r2SCAN meta-GGA gives TaNbC (P-3m1) (+0.75% biaxial strain in the (11-20) plane) an average volume per atom of 14 Å³ per atom.
DFT (PBE) predicts that Nb3CN2 (P-6m2, no. 187) (under biaxial strain of -3% in the (0001) plane) has an average volume per atom of 11 Å³ per atom.
PET-OMat-S (machine-learned potential) predicts that NaCl-type ZrS has an average volume per atom of 18 Å³ per atom. In the lab, ZrS (P4/nmm) shows a volume of 19.88 Å³/atom (diffraction).
PET-OMat-S+D3(BJ) (machine-learned potential) predicts that LiAlBr4 (P-4m2, no. 115) has an average volume per atom of 24 Å³ per atom.
EAM (force field) predicts that CoAg (P4/mmm, no. 123) has an average volume per atom of 14 Å³ per atom.
DFT-LDA gives Pb2GeSi5 (Cmm2) (+1.6% uniaxial strain along [001]) an average volume per atom of 25 Å³ per atom.
DFT (PBEsol) gives ZrPt3Si3Ge (Pm, no. 6) (under biaxial strain of -1% in the (001) plane) an average volume per atom of 16 Å³ per atom.
DFT (PBEsol) predicts that Mn2FeTe3 (R-3c, no. 167) (remark: doubtful) has an average volume per atom of 19 Å³ per atom.
PBE+U gives Ba6Cr2W3O18 (R-3m, no. 166) an average volume per atom of 14 Å³ per atom.
DFT-LDA predicts that Hf5Nb3 (Pm, no. 6) (external pressure of 15 GPa) has an average volume per atom of 18 Å³ per atom.
DFT (PBE) predicts that rock salt NbC (Fm-3m, no. 225) (under biaxial strain of -0.8% in the (001) plane) has an average volume per atom of 11 Å³ per atom. As measured, unstrained NbC (Fm-3m) has a volume of 11.16 Å³/atom (diffraction).
DFT (PBEsol) gives Ag3Pt3Si2 (Pmmm, no. 47) an average volume per atom of 15 Å³ per atom.
DFT-LDA predicts that Ag has an average volume per atom of 16 Å³ per atom. Experimentally, it has a volume of 17.05 Å³/atom (293 K, diffraction).
DFT (PBE) predicts that PdAuSn8 (C222, no. 21) (external pressure of 4 GPa) has an average volume per atom of 24 Å³ per atom.
DFT (PBE) gives Fe5Ga3Sn2 (Cmcm) an average volume per atom of 15 Å³ per atom.
r2SCAN meta-GGA gives HfWN2 (P-3m1, no. 164) an average volume per atom of 11 Å³ per atom.
rigid-ion Morse (force field) gives Ba2ZrTiO6 (Fm-3m, no. 225) an average volume per atom of 14 Å³ per atom.
r2SCAN meta-GGA gives TaNb2N3 (C2/m, no. 12) (external pressure of 15 GPa) an average volume per atom of 10 Å³ per atom.
DFT (PBE) gives Ga2AlBAs4 (Pm, no. 6) (external pressure of 6 GPa) an average volume per atom of 20 Å³ per atom.
MACE-MPA-0 (machine-learned potential) gives Mn2FeCo (P4/mmm) (+2% uniaxial strain along [001]) an average volume per atom of 12 Å³ per atom.
DFT (PBE) predicts that TaNb2C3 (Immm, no. 71) (under biaxial strain of +1.5% in the (001) plane) has an average volume per atom of 11 Å³ per atom.
SevenNet-0 (machine-learned potential) gives LiBeAs (P4/nmm, no. 129) (under biaxial strain of +0.75% in the (110) plane) an average volume per atom of 15 Å³ per atom. In experiments on unstrained LiBeAs (P4/nmm), the volume is 14.57 Å³/atom (diffraction).
DFT (PBE) predicts that Li2GaAlGe2 (Ima2, no. 46) has an average volume per atom of 18 Å³ per atom.
PET-OMAD-S (machine-learned potential) predicts that β-Si3N4 (under biaxial strain of -0.75% in the (10-10) plane) has an average volume per atom of 10 Å³ per atom. In experiments on unstrained Si3N4 (P63/m), the volume is 10.39 Å³/atom (150 K, diffraction).
DFT (PBEsol) gives Mg3SbH3 (Pm-3m, no. 221) an average volume per atom of 20 Å³ per atom.
LAK predicts that MgAg5P (P4/mmm, no. 123) has an average volume per atom of 20 Å³ per atom.
DFT (PBEsol) predicts that NaNbSe2 (P63/mmc, no. 194) has an average volume per atom of 20 Å³ per atom. Experimentally, it has a volume of 20.10 Å³/atom (diffraction).
MACE-MPA-0 (machine-learned potential) predicts that Zn3SSe2 (Cmc21, no. 36) has an average volume per atom of 23 Å³ per atom.
PET-MAD-S 1.6 (machine-learned potential) predicts that CrCS (Pmn21, no. 31) (uniaxial strain ε = -1.5% along [001]) has an average volume per atom of 11 Å³ per atom.
MACE-MPA-0 (machine-learned potential) predicts that TaVN2 (P4/mmm, no. 123) (remark: not the ground state) has an average volume per atom of 10 Å³ per atom.
WC predicts that GeSiC (P3m1, no. 156) has an average volume per atom of 14 Å³ per atom.
PET-OMat-S+D3(BJ) (machine-learned potential) gives HfTiO4 (P-421m, no. 113) (under biaxial strain of -2.4% in the (110) plane) an average volume per atom of 11 Å³ per atom.